{"compound": "ZnMnFe4O8", "space_group": "F-43m", "method": "r²SCAN+U, with HSE06's ε∞", "highest phonon frequency at Γ with the non-analytical term correction [cm^-1]": 648}
{"compound": "defect chalcopyrite zinc gallium telluride", "method": "DFT-HSE06", "a-axis lattice thermal conductivity at room temperature (BTE, HSE06) [W/m-K]": 4.88, "κ_lat along the b axis at room temperature from the phonon Boltzmann equation in HSE06 [W/m-K]": 4.88, "HSE06 lattice thermal conductivity κ_lat in the c direction at room temperature from the phonon Boltzmann equation [W/m-K]": 5.99, "MFP below which phonons contribute 50% of κ_lat at room temperature (HSE06, BTE) [nm]": 95.3, "isotropic average of κ_l at room temperature in the absence of isotopic disorder (HSE06 Boltzmann transport calculation) [W/m-K]": 5.37, "four-phonon scattering rate normalized to the total rate for heat-carrying phonons at room temperature (BTE at the HSE06 level) [%]": 8.8}
{"compound": "cesium hexachloroniobate(V) (CsNbCl6)", "space_group": "C2/c, No. 15", "method": "DFT-HSE06", "calculated E_gap [eV]": 3.4}
{"compound": "MgN4Nb3", "space_group": "Cmmm, No. 65", "method": "DFT-r2SCAN", "current spin polarization (I_maj − I_min)/(I_maj + I_min) [%]": 0.00, "minimum directional plasma frequency [eV]": 4.59, "largest principal plasma frequency [eV]": 6.86, "resistivity × mean free path (ρλ) [10⁻¹⁶ Ω m²]": 11.1, "best-axis resistivity scaling figure of merit ρ_0 × λ [10⁻¹⁶ Ω m²]": 7.5, "resistivity scaling figure of merit ρ_0 × λ (worst axis) [10⁻¹⁶ Ω m²]": 15.3}
{"compound": "α-gold monoselenide", "space_group": "C2/m, No. 12", "method": "optB86b-vdW", "cell volume per atom [Å³/atom]": 24, "observed": "volume = 23.11 Å³/atom (diffraction)"}
{"compound": "CN4Ti5", "space_group": "R-3m, No. 166", "method": "r²SCAN with the coupling to phonons", "r2SCAN electronic specific heat coefficient γ, including any spin-orbit correction [mJ/(mol K²)]": 14.64}
{"compound": "Y2Se5", "space_group": "Cmcm", "method": "r²SCAN+rVV10", "shear modulus [GPa]": 32, "E-modulus [GPa]": 82}
{"compound": "Al3Fe7", "space_group": "C2/m, No. 12", "method": "Meep, on r²SCAN", "wire-grid polarizer extinction ratio at 248 nm [dB]": 23.5, "transmission of the wire grid at 248 nm [%]": 44}
{"compound": "Sc5Si6", "space_group": "Cmmm, No. 65", "method": "linear response in r²SCAN", "EPC constant λ (r2SCAN, SOC-corrected where applicable)": 0.24}
{"compound": "cubic antiperovskite Ca3NSb", "system": "(110) slab", "method": "DFT-r2SCAN", "remark": "may be polar", "surface formation energy [J m⁻²]": 1.7}
{"compound": "Zr8C3N4", "space_group": "C2/m", "method": "DFT-r2SCAN", "cell volume per atom [Å³/atom]": 13}
{"compound": "AsNbNi", "space_group": "Pnma, No. 62", "method": "DFT-r2SCAN", "ratio of the two largest principal plasma energies (smaller/larger)": 0.99, "solar absorptance α_s (flat surface) [%]": 45, "visible light transmittance of a film 10 nm thick [%]": 23, "−ε_1/ε_2 at 633 nm": 0.00, "reflectivity at 633 nm [%]": 51, "reflectance contrast between polarisations at 633 nm [points]": 3}
{"compound": "Cu2GaInTe4", "space_group": "I-42m, No. 121", "method": "DFT-HSE06", "calculated E_gap [eV]": 0.8, "observed": "Cu2GaInTe4 (alloy, I-42d): band gap = 1.27 eV (film, optical absorption)"}
{"compound": "BaAuO2", "space_group": "C2/m", "method": "DFT-r2SCAN", "cell volume per atom [Å³/atom]": 18}
{"compound": "TaW3", "space_group": "Fm-3m", "method": "revTPSS", "cell volume per atom [Å³/atom]": 16}
{"compound": "hafnium diselenide (HfSe2)", "space_group": "P-3m1, No. 164", "method": "strained cells' levels (r²SCAN, without spin-orbit coupling)", "hole deformation potential [eV]": 3.1}
{"compound": "ScNiGe", "space_group": "Pnma", "method": "DFT-r2SCAN", "formation energy [eV atom⁻¹]": -0.8}
{"compound": "Sr2La2O5", "space_group": "Cmce", "method": "DFT-r2SCAN", "remark": "the crystal is unstable", "negative of the reaction energy with ice [eV per molecule]": 1.05}
{"compound": "Ba8Nb19O36Zr", "space_group": "P4/mmm, No. 123", "method": "DFT-r2SCAN", "shear modulus [GPa]": 115, "E-modulus [GPa]": 288}
{"compound": "Ba3Bi2O6", "space_group": "I4/mmm, No. 139", "method": "r²SCAN+rVV10", "incompressibility [GPa]": 82}
{"compound": "ordered GaAs0.75P0.25", "space_group": "P-43m, No. 215", "system": "(331) slab", "method": "r²SCAN+rVV10", "remark": "may be polar", "surface formation energy [J m⁻²]": 1.1}
{"compound": "TaV3", "space_group": "Fm-3m, No. 225", "system": "(210) slab", "method": "DFT-PBEsol", "work function [eV]": 4.2}
{"compound": "rock-salt CoO", "space_group": "Fm-3m", "system": "gap: G0W0, wavelength: 193, period: 100, width: 30, height: 150", "method": "r²SCAN with the gap of VASP's G0W0@r²SCAN, with independent particles", "real part of the film's complex refractive index at 193 nm": 1.32, "imaginary refractive index k of the film at 193 nm": 0.99}
{"compound": "O8SnTi3", "space_group": "P2, No. 3", "method": "DFT-r2SCAN", "cell volume per atom [Å³/atom]": 11}
{"compound": "GaZrSe", "space_group": "P4/nmm", "method": "DFT-r2SCAN", "magnetic moment [μB per atom]": 0.0}
{"compound": "ordered Cd0.8Zn0.2S", "space_group": "R3m, No. 160", "method": "DFT-r2SCAN", "electronic dielectric constant": 5.51, "frequency of the lowest-lying optic mode at the zone centre [cm^-1]": 30, "highest phonon frequency at Γ with the non-analytical term correction [cm^-1]": 330, "mean infrared-active phonon frequency [cm^-1]": 229}
{"compound": "C2Mo2Ta", "space_group": "R-3m, No. 166", "method": "DFT-r2SCAN", "cell volume per atom [Å³/atom]": 12}
{"compound": "β-Zr", "space_group": "Im-3m", "method": "Meep, on r²SCAN", "wire-grid polarizer extinction ratio at 193 nm [dB]": 8.2, "transmission of the wire grid at 193 nm [%]": 26}
{"compound": "CaCdO2", "space_group": "P4/mmm, No. 123", "method": "DFT-r2SCAN", "BTE-calculated LTC along the a axis at room temperature using r2SCAN [W/m-K]": 12.58, "b-axis lattice thermal conductivity at room temperature from the Boltzmann transport equation with r2SCAN [W/m-K]": 12.58, "lattice thermal conductivity along [001] at room temperature obtained by solving the BTE with r2SCAN force constants [W/m-K]": 10.81, "cutoff MFP giving half of the total lattice thermal conductivity at room temperature by the BTE with the r2SCAN meta-GGA [nm]": 141.2, "isotropic average of the lattice thermal conductivity tensor at room temperature without isotopic disorder (phonon Boltzmann equation, r2SCAN meta-GGA) [W/m-K]": 12.15, "four-phonon contribution to the total scattering rate of heat-carrying phonons at room temperature (BTE, r2SCAN) [%]": 14.3}
{"compound": "O7Sc2Zr2", "space_group": "C2/m, No. 12", "method": "DFT-r2SCAN", "mass density [g/cm^3]": 3.96, "energy above the convex hull of competing phases [meV per atom]": 178, "cohesive energy E_c [eV atom⁻¹]": 7.19}
{"compound": "Sn2Te3", "space_group": "R-3m, No. 166", "method": "Boltzmann equation in the hybrid HSE06+D3", "remark": "relaxed again to a c axis 7% shorter than its try's", "relative weight of the Wigner coherence term in κ_lat at room temperature (BTE with the HSE06 hybrid functional) [%]": 4.98, "average phonon linewidth as a percentage of frequency at room temperature from a BTE calculation at the HSE06 level [%]": 1.80}
{"compound": "Sr2GeS4", "space_group": "P21/m", "method": "DFT-r2SCAN", "shear modulus [GPa]": 15, "E-modulus [GPa]": 39}